We ran DFT (PBEsol) on a phosphorus-for-nitrogen substitution (P_{N}) (next to 2 Nb and 4 Ta) in C1 N1 Nb1 Ta1 [Pmm2, orthorhombic] (25% P) and found that its lattice constant a is 3.166 Å, its lattice constant b is 4.502 Å, its lattice constant c is 6.460 Å, its mean distance from the doped site to its 6 nearest neighbours is 2.465 Å and its change in volume per atom is 6.673 %.

We ran MACE-MPA-0 (machine-learned potential) on ordered In₀.₂₅Al₀.₅Ga₀.₂₅Sb [Pmm2, orthorhombic] and found that its bulk modulus is 48 GPa.

We ran rev-vdW-DF2 on ordered Cd₀.₄Zn₀.₆S(112̄0) surface [R3m, rhombohedral] (6.0 Å film) and found that its ionization energy is 6.26 eV.

When a nitrogen-for-oxygen substitution (N_{O}) (next to 2 Hf) in ordered Hf₀.₅Zr₀.₅O₂ [P4̄m2, tetragonal] (1 in 16) is calculated with DFT (PBE), the substitution energy is 5.52 eV.

When a 2D form of γ-GaSe (2 layers) is calculated with PBE+D3(BJ), the calculated smallest direct gap is 1.553 eV. In experiments on GaSe (R3m), the band gap is 3.0 eV (film, doped, 2 layers, 77 K, Scanning tunnelling spectroscopy).

We ran RPBE on rock-salt LiI(001) surface (8.9 Å film) and found that its ionization energy is 5.81 eV. Experiment gives LiI (Fm-3m) an ionisation energy of 7.3 eV (photoemission threshold).

We ran TPSS on Si(001) surface [C2/m, monoclinic] (20.4 Å film, hydrogen-capped) and found that its calculated smallest direct gap is 0.882 eV. As measured, bulk Si (Fd-3m) has a smallest direct gap of 3.4 eV (298 K, at Γ).

We ran PET-OMat-S (machine-learned potential) on Mg2Cd3ZnTe6 [C222] and found that its bulk modulus is 36 GPa.

We ran revPBE on gamma''-FeN(110) surface (7.5 Å film) (remark: doubtful) and found that its work function is 4.77 eV.

When N1 Se1 Ta1(001) surface [P2₁/c, monoclinic] (8.4 Å film) is calculated with r2SCAN+rVV10, the ionization energy is 5.83 eV.

We ran RPBE on ordered Sr₀.₅Ca₀.₅Br₂(112̄0) surface [R3̄m, rhombohedral] (5.2 Å film) and found that its calculated smallest direct gap is 4.014 eV.

We ran DFT (PBE) on the (010) surface of TiCuAl4 [Amm2] (3.9 Å film) and found that its surface energy is 1.46 J/m2.

When Al4 As5 Ga2 In2 N3 [Pm, monoclinic] is calculated with PET-MAD-S 1.6 (machine-learned potential), the bulk modulus is 90 GPa.

When Hf1 O4 V1 [Pmn2₁, orthorhombic] is calculated with r2SCAN meta-GGA, the lattice constant a is 3.127 Å, the lattice constant b is 9.262 Å and the lattice constant c is 4.621 Å.

We ran rev-vdW-DF2 on graphite (C) [P6₃/mmc, hexagonal] and found that its volume is 8.7 Å³/atom. Measurements on it find a volume of 8.82 Å³/atom (diffraction).

We ran B3LYP on a neutral vacant tungsten site (Va_{W}) (next to 3 S and 3 Se) in ordered WS₁.₅Se₀.₅ [P3m1, trigonal] (24-atom cell) (remark: doubtful: the moment doesn't fit the electron count, so bands are partly filled on this k-mesh) and found that its net spin moment of the cell is 1.5 μB and its largest spin moment on one atom is 0.142 μB.

When the (11-20) surface of Li2ZnSi3 [P3m1] (6.1 Å film) is calculated with optB86b-vdW (remark: doubtful: it includes the strain energy of another functional's geometry), the surface energy is 0.94 J/m2.

When MgCdZnS3 [C2221] is calculated with DFT (PBEsol), the mean electronic relative permittivity is 5.383 and the long-wavelength refractive index (mean over directions) is 2.320.

When B4 Cr1(110) surface [Immm, orthorhombic] (9.6 Å film) is calculated with DFT-LDA (remark: doubtful), the density of states within about 0.2 eV of the Fermi level is 0.318 states/eV per atom.

When B2 FeCo(110) surface (7.9 Å film) is calculated with DFT (PBEsol), the calculated band gap is 0.00 eV. When bulk FeCo (phase not stated) is measured, the band gap is 0 eV (metallic, no gap).

We ran DFT (PBE) on a neutral vacant aluminum site (Va_{Al}) (site 2 of 4) in ordered AlAs₀.₇₅Sb₀.₂₅ [Cm, monoclinic] (under +1.2% of biaxial strain in the (10-10) plane (on the ordered crystal's own axes), 32-atom cell, from the pure elements) (remark: doubtful: it includes the strain energy of another functional's geometry) and found that its defect formation energy is 3.32 eV.

We ran optB88-vdW on Janus PtSSe [P3m1, trigonal] (remark: doubtful: it relaxed to a cell whose proportions differ from the given one's by over 8%) and found that its density of states within about 0.2 eV of the Fermi level is 0.065 states/eV per atom.

We ran r2SCAN meta-GGA on Al3 Ni5 Zn2 [P4/mmm, tetragonal] and found that its density of states within about 0.4 eV of the Fermi level is 0.452 states/eV per atom.

We ran r2SCAN meta-GGA on a neutral rhodium-on-copper antisite (Rh_{Cu}) in Cu1 Rh2 Se4 [I4₁/amd, tetragonal] (28-atom cell, from the pure elements) and found that its defect formation energy is 0.22 eV.